First-principles data

Within r2SCAN+rVV10, orthorhombic Ba4P2O in Cmce is found to have an average volume per atom of 31.4 Å^3/atom.
Within GGA-PBE, hexagonal BiAuSr in P6_3mc is found to have an E_f of -0.74 eV per atom.
Within r²SCAN, orthorhombic RbCsO in Pnma is found to have an E_f of -1.07 eV per atom.
Within HSE06, LiAuO2 in Pmna is found to have an E_f of -0.85 eV per atom.
Within r²SCAN, rhombohedral AuMg2P2 in R-3m is found to have an E_f of -0.24 eV per atom.
trigonal HfMoO7Te in P3m1 was studied in HSE06, where its theoretical min. direct gap equals 5.05 eV.
orthorhombic TaK3S4 in Pnma was studied in r2SCAN+rVV10, where its D_calc equals 3.09 g/cm^3, its decomposition energy (negative if stable) equals -197 meV per atom and its cohesion energy equals 4.41 eV per atom.
tetragonal VLiN2F4 in I-4 was studied in r²SCAN, where its average volume per atom equals 13.1 Å^3/atom.
tetragonal ZnB2O4 in I-4 (compare: mixture) was studied in GGA-PBEsol, where its V_PBEsol equals 8.29 Å^3/atom and its PBEsol formation energy equals -2.211 eV per atom.
Within an optimally tuned hybrid with spin-orbit coupling, orthorhombic ZnLaNTe in Pna2_1 is found to have a theoretical E_gap of 2.32 eV.
RbZnAl2P3 in P42/mmc was studied in r²SCAN, where its D_calc equals 3.16 g/cm^3, its decomposition energy (negative if stable) equals 39 meV per atom and its cohesion energy equals 3.42 eV per atom.
tetragonal MnTl2I6 in P4/mnc was studied in r2SCAN+U, where its magnetic moment equals 0.33 μB/atom.
As measured, HgI2 (Cmc21) has a density of 6.094 g/cm³ (β (yellow, orthorhombic)). orthorhombic HgI2 in Cmc2_1 was studied in r2SCAN+D4, where its D_calc equals 6.14 g/cm^3 and its decomposition energy (negative if stable) equals -69 meV per atom.
Within r²SCAN, tetragonal Os3W2Hf2 in I4/mmm is found to have a D_calc of 18.74 g/cm^3, a decomposition energy (negative if stable) of 196 meV per atom, a cohesion energy of 7.83 eV per atom and a N(E_F) of 0.64 per eV per atom.
Within r2SCAN+rVV10, Tl3SbS3 in R3m is found to have an average volume per atom of 27.6 Å^3/atom.
Within r²SCAN, rhombohedral MgKBr3 in R3m is found to have an average volume per atom of 33.6 Å^3/atom.
Within r²SCAN, rhombohedral RbFeC2O6 in R-3m is found to have a D_calc of 3.42 g/cm^3, a decomposition energy (negative if stable) of 17 meV per atom and a cohesion energy of 5.41 eV per atom.
Within r2SCAN+rVV10, K2FeIO6 in Fm-3m is found to have a D_calc of 4.97 g/cm^3, a decomposition energy (negative if stable) of 23 meV per atom and a cohesion energy of 3.81 eV per atom.
monoclinic Sn3TlAuK4 in Cc was studied in r²SCAN, where its E_f equals -0.38 eV per atom.
Within r²SCAN, Chevrel-type Mo6CdSe8 is found to have a D_calc of 6.95 g/cm^3, a decomposition energy (negative if stable) of 31 meV per atom, a cohesion energy of 4.26 eV per atom and a N(E_F) of 0.65 per eV per atom.
When YTiGe (P4/nmm) is measured, the volume is 20.85 Å³/atom (diffraction). YTiGe in P4/nmm was studied in GGA-PBE, where its average volume per atom equals 21.1 Å^3/atom.
orthorhombic CuYBaS3 in Cmcm was studied in GGA-PBE, where its E_f equals -1.75 eV per atom.
orthorhombic Ni3K2Se4 in Fddd was studied in r2SCAN+rVV10, where its average volume per atom equals 22.5 Å^3/atom.
rhombohedral Tc3ReZrHf in R3m was studied in r²SCAN, where its E_f equals -0.36 eV per atom.